[DFT-LDA] SnHgSeTe (space group Pm), Ga substituting for Hg (next to 1 Se and 5 Te), under -1.6% of biaxial strain in the (100) plane ({100} on the underlying tetragonal axes), 1 in 8: DOS near E_F (about ±0.4 eV) = 0.341 states/eV per atom
[HSE06@PBE] RbGeCl3 (space group P21/m), (100) surface, 5.5 Å film: conduction band minimum below the vacuum level = 2.10 eV
[DFT (PBEsol)] zinc-blende ZrC (space group #216), point defect Oᵢ⁰, in the carbon-rich limit, using a cell of 32 atoms (remark: doubtful: it includes the strain energy of another functional's geometry): formation energy = -2.17 eV
[PET-MAD-S 1.6 (machine-learned potential)] YTh3N4 (space group Pm-3m): G_VRH = 82.49 GPa, isotropic Young's modulus in the Voigt–Reuss–Hill (VRH) scheme = 211.4 GPa, highest Gamma-point phonon wavenumber of the calculated cell = 307.9 cm^-1, mixing enthalpy with respect to Fm3̄m ThN and Fm3̄m YN = 37.83 meV/atom, Poisson's ratio (Hill) = 0.281, longitudinal sound velocity v_l (polycrystalline) = 5.051 km/s
[DFT (PBE)] SiGeN2O (space group P21), Sb substituting for Ge, 1 in 6: a = 5.471 angstrom, b = 5.051 angstrom, c-axis lattice parameter = 5.525 angstrom, average bond length at the dopant site (4 nearest neighbors) = 2.073 angstrom, atomic volume change ΔΩ/Ω_0 = 2.684 %
[DFT (PBE)] ScNbSi4 (space group Amm2), (010) surface, 7.3 Å film: surface energy γ = 1.70 J m-2
[rev-vdW-DF2] HfZrSe₄ (space group #13), nanosheet, 1 ML: hole conductivity effective mass (directional harmonic mean) = 0.173 m₀
[PW91] MgZr₃ (space group #221), (111)-oriented surface, 7.7 Å thick: DOS near E_F (about ±0.2 eV) = 1.641 states/eV per atom
[optB88-vdW] BiSbSeTe₂ (space group #160), nanosheet, 1 ML: ionization energy = 5.45 eV
[r2SCAN meta-GGA] CdZnSn₂O₆ (space group #146) (remark: doubtful: it includes the strain energy of another functional's geometry): E_f = -1.66 eV/atom
[r²SCAN+rVV10] HfNi3 (space group R-3m): E_f = -0.51 eV/atom; vs measured: HfNi3 (P63/mmc): formation enthalpy = -200 kJ/mol
[DFT (PBEsol)] ThIr₃B₂ (space group #191): cell volume per atom = 13.7 A^3/atom; vs measured: volume = 13.84 Å³/atom (diffraction)
[DFT (PBE)] In₂O₃ (space group #60), (010)-oriented surface, 8.4 Å thick: conduction band minimum below the vacuum level = 5.94 eV; vs measured: In2O3 (Ia-3): electron affinity = 4.5 eV
[WC] CuPt-ordered In₂AsSb (space group #160), (112̄0)-oriented surface, 8.9 Å thick: surface energy γ = 0.45 J m-2
[PBEsol+D3(BJ)] In₂GaAl₃N₆ (space group #156), point defect Ga_In⁰ (site 1 of 2), supercell size: 36 atoms, reference: pure elements (remark: doubtful: it includes the strain energy of another functional's geometry): formation energy = -1.19 eV
[PET-OMAD-S (machine-learned potential)] HfTiMo₂C₄ (space group #12): E_f = -0.52 eV/atom
[DFT (PBEsol)] Al₂InGaTe₄ (space group #23): mean separation ⟨d⟩ between aluminum and its 4 closest neighbors = 2.985 angstrom
[PBE+D3(BJ)] NbW3S7Se (space group P3m1), neutral S vacancy (site 5 of 7), 36-atom cell, from the pure elements: formation energy = 3.63 eV
[DFT (PBEsol)] TaP (space group #187), point defect Te_P, doped with 12.5% tellurium and biaxially strained by -1.2% in the (0001) plane: DOS near E_F (about ±0.4 eV) = 0.224 states/eV per atom
[DFT-LDA] 2H-WSSe, nanosheet, 2 ML: cleaving energy = 0.25 J m-2
[DFT (PBEsol)] Na₂HF (space group #123), (110)-oriented surface, 9.4 Å thick: slab thickness d between the centres of the outermost atoms = 7.228 angstrom, shortest interatomic contact = 2.320 angstrom
[r2SCAN meta-GGA] Hf₂TiCN₂ (space group #156), (112̄0)-oriented surface, 6.3 Å thick: average distance from each atom to its closest neighbor = 2.074 angstrom, slab thickness d between the centres of the outermost atoms = 4.684 angstrom, shortest interatomic contact = 1.993 angstrom
[DFT (PBEsol)] NbSiAs, (100)-cut slab, ~10 Å thick, outermost As replaced by Ga: DOS near E_F (about ±0.2 eV) = 0.760 states/eV per atom
[DFT (PBEsol)] B1 InN, (001)-oriented surface, 9.3 Å thick: average distance from each atom to its closest neighbor = 2.302 angstrom, slab thickness d between the centres of the outermost atoms = 6.939 angstrom, shortest interatomic contact = 2.299 angstrom